First-principles data

triclinic KSeO4 (space group P-1)
functional: SCAN
calculated band gap: 4.06 eV

orthorhombic C4H6N2Te2Pb (space group Pmmn), at 1 GPa
functional: HSE06+D3
calculated band gap: 2.40 eV

monoclinic ReSnTeS2Se (space group Cm), +3% biaxial strain in the (010) plane
functional: r2SCAN
density of states within about 0.4 eV of the Fermi level: 0.373 states/eV per atom
energy relative to the unstrained cell: 8.995 meV/atom
mean in-plane stress, positive in tension: 1.754 GPa

monoclinic Si4C3Ge (space group Pm)
functional: r2SCAN
volume: 12.6 Å³/atom

monoclinic C4H10F4PbS2 (space group P2_1/c)
functional: HSE06+D3
density: 2.931 g/cm³
mean distance to the nearest neighbour: 1.388 Å
lattice constant a: 7.239 Å
lattice constant b: 11.64 Å
lattice constant c: 12.25 Å
β of the conventional cell: 117.2 °

1T-SnSe2 (space group P-3m1), +1.5% biaxial strain in the (10-10) plane
functional: rev-vdW-DF2
remark: doubtful: the gap is so narrow that the bands may be inverted
mean electron effective mass: 0.29 m_e
measured: unstrained SnSe2 (trigonal, P-3m1): electron mass 2.9 m_e (density-of-states)

tetragonal AgGaTe2 (space group I-42d)
functional: r2SCAN
hole mass (harmonic mean over directions): 0.165 m_e

monoclinic Pb5SO8 (space group P2_1/c), +2% biaxial strain in the (001) plane
functional: r2SCAN
energy relative to the unstrained cell: 2.244 meV/atom
mean in-plane stress, positive in tension: 0.977 GPa

monoclinic IrCo4 (space group C2/m), -2.4% uniaxial strain along [100]
functional: PBEsol
net magnetic moment: 1.14 μB/atom

RhBO3 (space group R-3c)
functional: PBEsol+DMFT
largest lasting moment of a d shell in the paramagnet: 0.000 μB
largest instantaneous moment of a d shell: 1.012 μB

tetragonal Al5P2AsSb2 (space group I-4m2)
functional: r2SCAN
formation energy: -0.47 eV/atom

Hf2MoGe2 (space group P4/mbm)
functional: SG4
formation energy: -0.73 eV/atom

hexagonal PuSi2 (space group P6/mmm)
functional: HISS
remark: not the ground state
volume: 19.1 Å³/atom
measured: PuSi2 (I41/amd): volume 17.99 Å³/atom (diffraction)

trigonal RbCrVCl6 (space group P312)
functional: r2SCAN
calculated band gap: 0.62 eV

monoclinic Ca2NiI (space group P2_1/m)
functional: PET-OMat-S (machine-learned potential)
volume: 28.4 Å³/atom

rhombohedral RuPd2Si4 (space group R-3m)
functional: PBEsol
formation energy: -0.36 eV/atom

hexagonal Zn4ScGaO7 (space group P6_3/mmc)
functional: HSE06
calculated smallest direct gap: 3.198 eV

hexagonal FeIn (space group P6/mmm), spins up-up-down
functional: WC
net magnetic moment: 0.33 μB/atom

orthorhombic Co4CuNiAl2 (space group Cmmm)
functional: PBEsol+DMFT
largest lasting moment of a d shell in the paramagnet: 0.639 μB
largest instantaneous moment of a d shell: 1.492 μB
mass enhancement of the quasiparticles: 2.022

tetragonal Ca2Ni2O5 (space group P4/mmm), +3.6% biaxial strain in the (110) plane
functional: PET-OMAD-S (machine-learned potential)
energy relative to the unstrained cell: 22.36 meV/atom
mean in-plane stress, positive in tension: 8.643 GPa

LaNiO6I (space group P312)
functional: BLYP
volume: 14.8 Å³/atom

orthorhombic Pd4NiAgSn2 (space group Pmmm)
functional: PBEsol
density of states within about 0.2 eV of the Fermi level: 0.434 states/eV per atom

trigonal Ge9Si2C (space group P3m1)
functional: PBEsol
formation energy: 0.25 eV/atom

trigonal Ga6P2AsSb3 (space group P3m1), on the lattice of Al6P2AsSb3
functional: PBEsol
shear modulus (Hill average): 36.00 GPa
Young's modulus (Hill average): 89.10 GPa
elastic constant C11: 108.1 GPa
elastic constant C12: 34.19 GPa
elastic constant C13: 23.49 GPa
elastic constant C33: 131.1 GPa